At the DFT-LDA level, CsGaTe2 in C2/c shows a theoretical direct band gap of 1.354 eV.

At the HSE06 hybrid DFT level, MgCdS2 in R3m (ε_biax = -1.5% in the (0001) plane) shows a theoretical energy gap of 2.96 eV.

According to MACE-MPA-0 (machine-learned potential), Y2MnRu3Si4 in C222 has a polycrystalline transverse sound velocity of 3.103 km/s and a Debye temperature from elastic wave velocities of 402.9 K.

According to HSE06 hybrid DFT, RuCoPbO6 in P312 (at 4 GPa) has a total magnetic moment per atom of 0.33 Bohr magnetons per atom.

According to HSE06 hybrid DFT, CdHg3ZnTe5 in R3m has a heat of formation of -0.40 eV/atom.

At the rMS-RPBEl level, Zr3Hf2TiGe2Si in Amm2 shows a heat of formation of -0.78 eV/atom.

At the PBEsol+DMFT level, ZrPd2Au in I4/mmm shows a maximum long-time d-shell magnetic moment in the paramagnetic phase of 0.000 Bohr magnetons, a largest instantaneous d-shell magnetic moment of 0.726 Bohr magnetons and a m*/m_band of 1.006.

At the HSE06 hybrid DFT level, Be4SO3 in P-43m shows a theoretical energy gap of 3.99 eV.

At the DFT (PBEsol) level, Be4Zn4S7Se in P3m1 shows a single-crystal elastic constant C13 of 44.98 GPa, a single-crystal elastic constant C33 of 182.0 GPa, a single-crystal elastic constant C44 of 37.60 GPa, a polycrystalline Poisson's ratio ν (Hill average) of 0.278, a longitudinal sound speed in the polycrystalline material of 6.229 km/s and a polycrystalline transverse sound velocity of 3.457 km/s.

At the DFT (PBEsol) level, Ca2Rh3As in R-3m (ε_biax = +1% in the (0001) plane) (remark: without LO-TO splitting) shows a highest Γ-point phonon frequency of 268 cm^-1.

According to HSE06+D3, SBr in Aea2 has a mean atomic volume of 33.4 Å^3/atom. As measured, it has a volume of 30.02 Å³/atom (diffraction).

According to SevenNet-l3i5 (machine-learned potential), CaZnO2 in R-3m (remark: without LO-TO splitting) has a highest Γ-point phonon frequency of 762 cm^-1.

At the DFT-LDA level, Sr6Ca2N4Se in R3m (ε_biax = -0.8% in the (0001) plane) shows a theoretical energy gap of 0.26 eV.

At the r2SCAN meta-GGA level, Y3Al4Ge2 in P-62m shows a mean atomic volume of 20.3 Å^3/atom.

According to DFT (PBEsol), In2SbAs in P-4m2 has a lowest zone-center optical phonon frequency (negative if imaginary) of 40.69 cm^-1, a mean phonon thermal conductivity κph at a temperature of 300 K of 10.82 W/mK, an in-plane (⊥ c) lattice thermal conductivity at 300 K of 11.23 W/mK, a lattice thermal conductivity parallel to c (300 K) of 9.999 W/mK and an isotropic average of the lattice thermal conductivity tensor at 300 K in the absence of isotopic disorder of 10.85 W/mK.

According to HSE06 hybrid DFT, beta1-Cu3Al in Fm-3m (+2% [001] uniaxial strain) (remark: without LO-TO splitting) has a highest Γ-point phonon frequency of 281 cm^-1.

At the DD-PBE0 level, FrLi3S2 in P-3m1 (ε_biax = +1% in the (10-10) plane) shows a theoretical energy gap of 4.92 eV.

According to MACE-MPA-0 (machine-learned potential), Mg3Y2La in P4/mmm (lattice parameters set to Mg3Y2Sc values) (remark: without LO-TO splitting) has a highest Γ-point phonon frequency of 235 cm^-1.

According to r2SCAN meta-GGA, LaWF6 in Fm-3m has a density of electronic states g(E) within roughly 0.2 eV on either side of the Fermi level of 1.778 states/eV per atom.

At the rVV10 level, Sr2ZnO2Br2 in C2/m shows a mean atomic volume of 22.4 Å^3/atom.

At the r2SCAN meta-GGA level, InYO2 in P6_3/mmc (lattice parameters set to InBiO2 values) shows a lowest zone-center optical phonon frequency (negative if imaginary) of 47.94 cm^-1.

According to sX-LDA, Mg2Ge2PAs3 in C2 has a theoretical energy gap of 1.36 eV.

According to r2SCAN meta-GGA, Hf4AuGeC2 in P-6m2 has a mean atomic volume of 16.1 Å^3/atom.

According to HSE06 hybrid DFT, ScRhCuSi in F-43m (lattice parameters set to ScRhCuAl values) has a density of electronic states g(E) within roughly 0.2 eV on either side of the Fermi level of 0.427 states/eV per atom and a mean Fermi velocity ⟨vF⟩ of 5.540 10⁵ m/s.

At the rVV10 level, CdSnS2 in Amm2 shows a lowest zone-center optical phonon frequency (negative if imaginary) of 35.64 cm^-1.

According to r2SCANh, TlAsF6 in R-3 (ε_biax = +3% in the (11-20) plane) has a theoretical direct band gap of 6.451 eV.

At the DFT (PBEsol) level, rock-salt MgSe in Fm-3m (-1% uniaxial strain along [111]) shows an elastic strain energy of 0.828 meV per atom and a σ (uniaxial, tension positive) of -1.039 GPa.

At the PBEsol+U level, LuRh2PtB in P4/mmm shows a density of electronic states g(E) within roughly 0.2 eV on either side of the Fermi level of 0.058 states/eV per atom.

According to r2SCAN+D3(BJ)-ATM, Zr2GaN in R-3m (lattice parameters set to Ti2GaN values) has a density of electronic states g(E) within roughly 0.2 eV on either side of the Fermi level of 0.264 states/eV per atom and a mean Fermi velocity ⟨vF⟩ of 6.173 10⁵ m/s.

At the DFT-LDA level, HfMo2PtS8 in C2/m shows a density of electronic states g(E) within roughly 0.4 eV on either side of the Fermi level of 0.509 states/eV per atom.

At the rVV10 level, NiYSe in Amm2 shows a heat of formation of -0.98 eV/atom.

At the DFT (PBEsol) level, vacancy-ordered double perovskite Cs2PtCl6 in Fm-3m (at 4 GPa) (remark: without LO-TO splitting) shows a highest Γ-point phonon frequency of 348 cm^-1. In the lab, Cs2PtCl6 (Fm-3m) at ambient pressure shows a highest zone-centre phonon of 335 cm⁻¹ (powder, Raman).